First-principles data

crystal, space group, case, lab value, theory, remark, result
ordered Hf₀.₅Ti₀.₅O₂, P2/c, -, -, BLYP, -, volume 13.3 Å³/atom
PbSbO₂Br, I4mm, "(100) surface plane, 7.9 Å thin film", "bulk PbSbO2Br (alloy, I4/mmm): band gap = 2.67 eV (UV/Vis diffuse reflectance)", PBE, -, calculated smallest direct gap 1.953 eV
ordered In₀.₅Al₀.₅N, Pmc2₁, "(010) surface plane, 17.3 Å thin film", -, r²SCAN, -, electron affinity 3.93 eV
TaNbC, P3m1, "Pb substituting for Ta, 25% Pb", -, PBE, -, density of states within about 0.4 eV of the Fermi level 0.399 states/eV per atom
cubic BaMoO₃, -, -, -, rSCAN, -, density of states within about 0.4 eV of the Fermi level 0.389 states/eV per atom
ordered NiGe₀.₂₅Si₀.₇₅, Pm, "point defect Co_Ni (site 3 of 4), 1 in every 16 substituted", -, PBEsol, -, density of states within about 0.4 eV of the Fermi level 0.288 states/eV per atom
Y₂CoGa₈, P4/mmm, "point defect Gaᵢ⁰, 33-atom supercell, elemental reference states", -, r²SCAN, doubtful: it includes the strain energy of another functional's geometry, formation energy 0.45 eV
Cd₂MgS₃, P3m1, "point defect V_S⁰ (next to 1 Cd and 3 Mg), 24-atom supercell", -, HSE06@PBE, -, calculated widest gap near the Fermi level 2.210 eV; calculated gap between filled and empty levels 2.210 eV
ZrSnS₃Se, P3m1, "point defect In_Sn, 1 in every 4 substituted", -, PBE+D3(BJ), -, lattice constant a 3.685 Å; lattice constant c 11.55 Å; mean distance from the doped site to its 6 nearest neighbours 2.620 Å; change in volume per atom -1.617 %
Cu₂InAlO₄, P3̄m1, "(101̄0) surface plane, 5.3 Å thin film", -, r2SCAN+rVV10, -, ionization potential 5.03 eV
InGaPAs, P1, "point defect Si_As (site 3 of 3), 1 in every 6 substituted", -, PBEsol, -, lattice constant a 4.008 Å; lattice constant b 6.772 Å; lattice constant c 10.73 Å; mean distance from the doped site to its 4 nearest neighbours 2.490 Å; change in volume per atom -0.653 %
Mg₂ZnHgSeTe₃, Aem2, -, -, mBJ, -, electron effective mass 0.19 m_e